{"formula": "Ti2ZrSe5Te", "sg": "P3m1", "case": "+3% biaxial strain in the (0001) plane, other dimensions held", "xc": "optPBE-vdW", "strain energy [meV/atom]": 14.14, "mean in-plane stress (negative in compression) [GPa]": 3.055}
{"formula": "Nb7Ge", "sg": "I4/mmm", "case": "+3% uniaxial strain along [110]", "xc": "SOGGA", "DOS near E_F (about ±0.2 eV) [states/eV per atom]": 1.145}
{"formula": "ZrMg2Ga", "sg": "I4/mmm", "xc": "HISS+SOC", "DOS near E_F (about ±0.2 eV) [states/eV per atom]": 0.562, "⟨v_F⟩ [10⁵ m/s]": 5.392}
{"formula": "WMo3SSe7", "sg": "P3m1", "xc": "HSE12s", "calculated bandgap energy [eV]": 0.87}
{"formula": "Be3HgTe4", "sg": "P-43m", "xc": "hybrid DFT (HSE06)", "crystal density [g/cm³]": 6.051, "mean distance to the closest neighbouring atom [Å]": 2.516, "a [Å]": 5.873, "mean bond length between the Te site and its 4 nearest neighbours [Å]": 2.548}
{"formula": "fluorite CaF2", "xc": "SCAN+rVV10", "cell volume per atom [Å^3/atom]": 13.3, "measured": "volume = 13.59 Å³/atom (diffraction)"}
{"formula": "Rh2CoBi", "sg": "I4/mmm", "xc": "SevenNet-l3i5 (machine-learned potential)", "cell volume per atom [Å^3/atom]": 16.1}
{"formula": "Hf4O4TeS3", "sg": "Pmm2", "xc": "HSE06+D3", "crystal density [g/cm³]": 9.884, "mean distance to the closest neighbouring atom [Å]": 2.337, "a [Å]": 3.562, "lattice parameter b [Å]": 7.189, "unit-cell edge length c [Å]": 6.572}
{"formula": "Zr3Ru3Si2Ge", "sg": "P-62c", "xc": "DFT (r2SCAN)", "cell volume per atom [Å^3/atom]": 16.1}
{"formula": "CSe2", "sg": "P42/mnm", "case": "under 2 GPa", "xc": "rev-vdW-DF2", "remark": "without LO-TO splitting", "highest optical phonon frequency at Γ [1/cm]": 1216}
{"formula": "hexagonal VB2", "case": "biaxially strained by -0.8% in the (0001) plane", "xc": "LAK", "DOS near E_F (about ±0.2 eV) [states/eV per atom]": 0.391, "⟨v_F⟩ [10⁵ m/s]": 5.052, "strain energy [meV/atom]": 2.605, "mean in-plane stress (negative in compression) [GPa]": -6.193}
{"formula": "Mg4SSe2Te", "sg": "C2", "xc": "hybrid DFT (HSE06)", "cell volume per atom [Å^3/atom]": 26.9}
{"formula": "Ba3NiO4", "sg": "R-3c", "xc": "GAM", "largest local spin magnetic moment μ_spin [Bohr magnetons]": 1.268}
{"formula": "Ti6ZnSn", "sg": "P4/mmm", "case": "biaxially strained by -1.5% in the (001) plane", "xc": "PET-MAD-S 1.6 (machine-learned potential)", "cell volume per atom [Å^3/atom]": 17.0}
{"formula": "WCo2Ni", "sg": "P4/mmm", "case": "[001] axis strained uniaxially by -1.2%", "xc": "BEEF-vdW", "⟨v_F⟩ [10⁵ m/s]": 2.232, "strain energy [meV/atom]": 1.264, "uniaxial stress (tension positive) [GPa]": -2.730}
{"formula": "TiCo4Ge3", "sg": "I4/mmm", "case": "biaxially strained by -1.2% in the (001) plane", "xc": "DFT (r2SCAN)", "calculated bandgap energy [eV]": 0.00}
{"formula": "BaAg2GeSi", "sg": "I4mm", "xc": "PET-OMat-S (machine-learned potential)", "cell volume per atom [Å^3/atom]": 22.8}
{"formula": "B2 CoFe", "sg": "Pm-3m", "xc": "hybrid DFT (HSE06)", "DOS near E_F (about ±0.2 eV) [states/eV per atom]": 0.159, "spin polarisation of the electronic states near the Fermi level [%]": 46.91, "largest local spin magnetic moment μ_spin [Bohr magnetons]": 3.290, "measured": "ordered moment = 3.05 μB (ordered CsCl type, for Fe, approximate)"}
{"formula": "MgZn2Bi2", "sg": "P-3m1", "xc": "WC", "cell volume per atom [Å^3/atom]": 24.9}
{"formula": "Li8SnGeO8", "sg": "Amm2", "xc": "DFT-PBEsol", "formation energy from the elements [eV atom⁻¹]": -1.99}
{"formula": "bcc Ag", "case": "under 2.5 GPa", "xc": "DFT (r2SCAN)", "cell volume per atom [Å^3/atom]": 17.0, "measured": "Ag (Fm-3m) at ambient pressure: volume = 17.05 Å³/atom (293 K, diffraction)"}
{"formula": "Nb5Ta4Co", "sg": "P4/mmm", "xc": "DFT (r2SCAN)", "DOS near E_F (about ±0.2 eV) [states/eV per atom]": 1.189}
{"formula": "Cs2TlRhCl6", "sg": "Fm-3m", "xc": "DFT (r2SCAN)", "remark": "doubtful", "hole effective mass (harmonic mean over directions) [m₀]": 3.799}
{"formula": "C28H12F4N4O2S2", "sg": "P-1", "case": "under 2 GPa", "xc": "PET-MAD-S 1.6+D3(BJ) (machine-learned potential)", "remark": "without LO-TO splitting", "highest optical phonon frequency at Γ [1/cm]": 3218}